Calculated properties

At the r²SCAN level, MgZnS2 in No. 115 shows an incompressibility of 68 GPa.

At the r2SCAN+rVV10 level, CaHg2F6 in No. 189 shows a density ρ of 8.30 g/cm3 and an E_coh of 3.55 eV per atom.

According to HSE06+D3, WS2 in No. 160 has an average volume per atom of 16.7 Å^3/atom. Measurements on WS2 (R3m) find a volume of 17.74 Å³/atom (diffraction).

At the HSEsol level, Cs2YSb4O12F in R-3 shows an average volume per atom of 16.9 Å^3/atom.

According to RPBE, Pd2Cu in No. 71 has an O adsorption energy (RPBE) of 1.29 eV, an energy of adsorption of OH (GGA-RPBE) of 0.71 eV and a RPBE-calculated ΔE_ads(O) − ΔE_ads(OH) of 0.57 eV.

At the HSE06+D3 level, K2NaGaAs2 in Ibam shows a total magnetic moment per atom of 0.00 μB per atom.

According to r²SCAN, the (112) surface of Mg9In14GeS32 in Cmm2 has a surface energy of 0.58 J m-2.

At the r²SCAN level, CoNi3Si8 in No. 221 shows a density ρ of 4.98 g/cm3, an energy above the lowest-energy combination of other phases of -18 meV per atom, an E_coh of 5.07 eV per atom and a DOS at E_F of 0.14 per eV per atom.

At the HSE06 level, Hg2Mo2O7 in No. 2 shows a calculated band-gap energy of 2.82 eV.

According to r²SCAN, ScZrW2MoC5 in Pmn21 has a formation enthalpy of -0.44 eV per atom.

According to r²SCAN, the (112) surface of Sc2ZrTaOs4 in P4/mmm has an electron work function of 4.37 eV.

At the HSE06 with spin-orbit coupling where it matters, averaged at 300 K, over all directions level, BaHfN2 in No. 129 shows an average hole effective mass (HSE06) of 0.65 m_e.